Computed values

r2SCAN gives the (110) surface of TaNbN2 in Cmc21 (8.2 Å film) an electron work function of 2.97 eV. PBE+D3 predicts that the (11-20) face of InGaBP3 in #156 (5.6 Å slab) (remark: doubtful) has an electron work function of 4.89 eV. rev-vdW-DF2 predicts that the (10-10) face of Ta2NbC3 in #164 (8.2 Å slab) has an electron work function of 4.59 eV. revPBE gives the (0001) face of tistarite (titanium sesquioxide) (7.0 Å slab) an electron work function of 2.91 eV. As measured, Ti2O3 (R-3c) has a work function of 3.9 eV (single crystal, (10-12) face, UHV cleaved). r2SCAN predicts that the (11-20) surface of WMoN in R3m (7.2 Å film) has an electron work function of 4.18 eV. LDA predicts that the (10-10) face of VMoN2 in #164 (7.2 Å slab) has an electron work function of 4.65 eV. r²SCAN+rVV10 gives the (010) face of Fe2CoNi in #8 (5.0 Å slab) an electron work function of 4.34 eV. PBE predicts that the (11-20) face of Ge6SiC in #156 (5.8 Å slab) has an electron work function of 4.69 eV. PBE gives the (010) face of ordered WGe0.5Si1.5 in #38 (6.9 Å slab) an electron work function of 4.34 eV. PBE gives the (001) face of dicopper antimonide (Cu2Sb) in #129 (18.4 Å slab) an electron work function of 4.41 eV. r2SCAN predicts that the (110) face of Au2CuSn in #99 (5.0 Å slab) has an electron work function of 4.73 eV. PBEsol predicts that a (11-20) film of titanium mononitride (TiN) (~7 Å thick, outermost Ti replaced by Mo) has an electron work function of 4.42 eV. PBE predicts that a sheet of NbSSe in R3m (1 layer) (remark: doubtful) has an electron work function of 5.60 eV. PBE predicts that the (010) face of LiAuAsCl in #59 (11.9 Å slab) has an electron work function of 4.84 eV. PBE gives the (010) surface of Pb6S5Se in C2/m (6.3 Å film) (remark: doubtful: the k-mesh, or the interpolation on it, may be too coarse) an electron work function of 3.95 eV. r2SCAN gives the (010) face of W3Re in #71 (8.9 Å slab) an electron work function of 4.96 eV. MS2 gives a sheet of 2H-tantalum(IV) sulfide (1 monolayer) an electron work function of 6.04 eV. In the lab, TaS2 (P63/mmc) shows a work function of 5.6 eV. PBEsol gives the (110) surface of NiCuAl2 in P4/mmm (4.1 Å film) an electron work function of 4.73 eV. r2SCAN gives the (100) surface of Ag2CuSn in Pmn21 (4.7 Å film) an electron work function of 4.46 eV. LDA gives the (10-10) face of MnFeTe2 in #164 (7.0 Å slab) an electron work function of 4.76 eV. PBE+D3(BJ) predicts that the (11-20) face of AgCuAl3 in #156 (6.3 Å slab) has an electron work function of 4.61 eV. PBE gives the (110) face of B1 lanthanum monophosphide (12.7 Å slab) an electron work function of 3.16 eV. PBEsol gives a sheet of CrSeTe in #156 (thickness of 3 layers) (remark: doubtful) an electron work function of 5.06 eV. PBE gives the (001) face of NbPS in #71 (18.0 Å slab) an electron work function of 5.13 eV. r²SCAN+rVV10 predicts that the (11-20) face of PdTeSe in #156 (9.8 Å slab) has an electron work function of 4.72 eV. PBE gives the (010) face of titanium disilicide (TiSi2) in #71 (11.9 Å slab) an electron work function of 4.35 eV. In experiments on TiSi2 (Fddd), the work function is 4 eV (approximate mid-value of reported values). PBEsol gives the (010) face of ordered W0.6Mo0.4 in #69 (6.8 Å slab) an electron work function of 4.65 eV. PBE gives the (10-11) surface of PtNi2 in P-3m1 (10.7 Å film) an electron work function of 4.67 eV. PBEsol predicts that the (100) face of ThAgPO in #129 (5.9 Å slab) has an electron work function of 3.61 eV. r2SCAN gives the (010) face of TiNbO4 in #65 (10.0 Å slab) an electron work function of 4.10 eV. PBE predicts that the (001) face of CrB-type niobium monoboride (7.9 Å slab) has an electron work function of 3.46 eV. In the lab, NbB (Cmcm) shows a work function of 3.61 eV (298 K). PBEsol gives a (010) film of ordered Cs0.5Rb0.5 (film thickness ~13 Å, plane indexed on the ordered lattice, Ba replacing the outermost Cs atoms) an electron work function of 2.38 eV.